Task: estimate the r2SCAN meta-GGA result for VRe7 [P4/mmm] (same cell size and shape as VW7).
Answer: mean NN distance 2.706 Å and average Re-site bond length (8 nearest neighbors) 2.731 Å

Q: What does DFT (PBEsol) give for Fe2Pd3Ni3 [Pm] (biaxial ε∥ = +0.75%, (001) plane)?
A: The magnetic moment per atom is 1.1 μB per atom.

Q: What does r2SCAN+rVV10 give for NiAgSn8 [C222]?
A: The density of states within about 0.2 eV of the Fermi energy is 0.394 states/eV per atom.

Q: What does PBEsol+DMFT give for Rh5Pt [Cmmm]?
A: The highest long-lived on-site d-electron moment in the paramagnetic (PM) phase is 0.146 Bohr magnetons, the largest instantaneous d-shell magnetic moment is 1.322 Bohr magnetons and the quasiparticle mass renormalisation is 1.210.

Task: estimate the r2SCAN meta-GGA result for V2Ta3Nb2C7 [R3m] (+1.6% [0001] uniaxial strain).
Answer: density of states within about 0.4 eV of the Fermi energy 0.396 states/eV per atom, E_strain 3.860 meV/atom and axial stress under uniaxial loading (tensile positive) 7.269 GPa

Task: estimate the SevenNet-l3i5 (machine-learned potential) result for Li3AcAs2 [P-3m1].
Answer: minimum optical phonon frequency ω_min at the Γ point (imaginary modes negative) 82.07 cm-1

Task: estimate the r2SCAN meta-GGA result for VNb7 [P4/mmm].
Answer: density of states within about 0.2 eV of the Fermi energy 1.531 states/eV per atom

Task: estimate the HSE06 hybrid DFT result for UPSe [P4/nmm].
Answer: ΔHf -1.5 eV per atom

Task: estimate the r2SCAN+rVV10 result for CO2 [P42/mnm] (at 4 GPa) (remark: without LO-TO splitting).
Answer: highest Γ-point phonon frequency 2374 cm-1
Experimentally, CO2 (alpha-CO2 (cubic), Pa-3) has a highest zone-centre phonon of 2344 cm⁻¹ (film, 65 K, infrared transmission spectroscopy).

Q: What does r2SCAN meta-GGA give for Ti3Co2Ni [C2/c] (-0.75% [001] uniaxial strain)?
A: The density of states within about 0.4 eV of the Fermi energy is 0.611 states/eV per atom, the E_strain is 0.610 meV/atom and the axial stress under uniaxial loading (tensile positive) is -1.677 GPa.

Q: What does PET-OMat-S+D3(BJ) (machine-learned potential) give for ErSBr [Pmmn] (remark: without LO-TO splitting)?
A: The highest Γ-point phonon frequency is 313 cm-1.

Task: estimate the LAK result for KSbSe2 [P4/mbm].
Answer: volume per atom 31 Å^3/atom
As measured, KSbSe2 (P-1) has a volume of 30.48 Å³/atom (diffraction).